Computed values

Al5P2As2Sb (R3m) by PBEsol => elastic constant C33 142.2 GPa, elastic constant C44 33.62 GPa, VRH Poisson's ratio 0.272, empirically estimated Vickers hardness 5.863 GPa, longitudinal acoustic velocity (polycrystalline average) 6.051 km s⁻¹, transverse acoustic velocity vT in polycrystalline form 3.388 km s⁻¹
BaCu2InSn (I-4m2) by PBEsol => bulk elastic modulus 60 GPa
Li2SnSTe2 (P3m1) by PET-OMAD-S (machine-learned potential) => lowest zone-center optical phonon frequency (negative if imaginary) 52.42 cm⁻¹
LiInAs (P-3m1), lattice fixed to that of LiInP by HSE12 => calculated energy band gap 0.9 eV
SrSb2Sc2O7 (R32) by PBEsol => static εr 10
Co3Si (P63/mmc), under biaxial strain of +2% in the (10-10) plane by PBEsol => lowest zone-center optical phonon frequency (negative if imaginary) 39.10 cm⁻¹
InAl2GaBAs5 (Cm) by LDA => reciprocal of the direction-averaged inverse hole effective mass 0.161 m_0
CaHe2TiF6 (Fm-3m) by SevenNet-l3i5 (machine-learned potential) => atomic volume 14 Å3/atom
Hg3ZnTe4 (Amm2) by PBEsol => calculated energy band gap 0.0 eV
CoAsTe (Pmn21) by r2SCAN (remark: doubtful) => dimensionless electron–phonon coupling λel-ph 0.077, mean free path of electrons at 300 K 23.30 nm
Si6CSn2Ge3 (C2) by SevenNet-0 (machine-learned potential) => atomic volume 21 Å3/atom
Pb5Mg2S5Se2 (R3m) by LAK => calculated energy band gap 1.0 eV
AgGaSnO4 (I-4) by r²SCAN+D3(BJ) => me* 0.31 m_0
Ag2CuAl3 (P3m1) by HSE06 => mean density of states in a window of roughly ±0.2 eV centred on EF 0.302 states/eV per atom
InGa5P5Sb (P3m1), under biaxial strain of -1.2% in the (0001) plane by SevenNet-0 (machine-learned potential) => total energy per atom referenced to zero strain 2.296 meV/atom, mean in-plane normal stress in the tension-positive convention -1.345 GPa
Ti6O (P-31m), +3.6% uniaxial strain along [0001], other dimensions held by PET-OMat-S (machine-learned potential) => total energy per atom referenced to zero strain 13.37 meV/atom, σ (uniaxial, tension positive) 7.552 GPa
In2AlGaN2Sb2 (Pm) by HSE06 => formation energy 0.0 eV/atom
MgAl2F8 (C2/m) by r²SCAN+D3(BJ) (remark: doubtful) => highest phonon frequency at q = 0 for the cell used in the calculation 856.3 cm⁻¹
MgGa2SeSTe2 (P1) by r²SCAN+rVV10 => formation energy -0.8 eV/atom
NaLi2SbBr6 (R-3) by r2SCAN (remark: without LO-TO splitting) => highest phonon wavenumber at q = 0 (without LO–TO splitting) 262 cm⁻¹
CdZn3O4 (R-3m) by PBEsol+SOC => calculated lowest direct bandgap 0.287 eV; vs experimental value: CdZn3O4 (alloy, P63mc): band gap = 2.46 eV (film, near-band-edge luminescence)
Sr2SiF8 (C2/m) by r2SCAN (remark: without LO-TO splitting) => highest phonon wavenumber at q = 0 (without LO–TO splitting) 812 cm⁻¹
Ba2LaTaO6 (C2/m), external pressure of 5 GPa by r2SCAN => lowest zone-center optical phonon frequency (negative if imaginary) 69.66 cm⁻¹
InGa2AlO6 (P1) by r2SCAN => calculated energy band gap 3.1 eV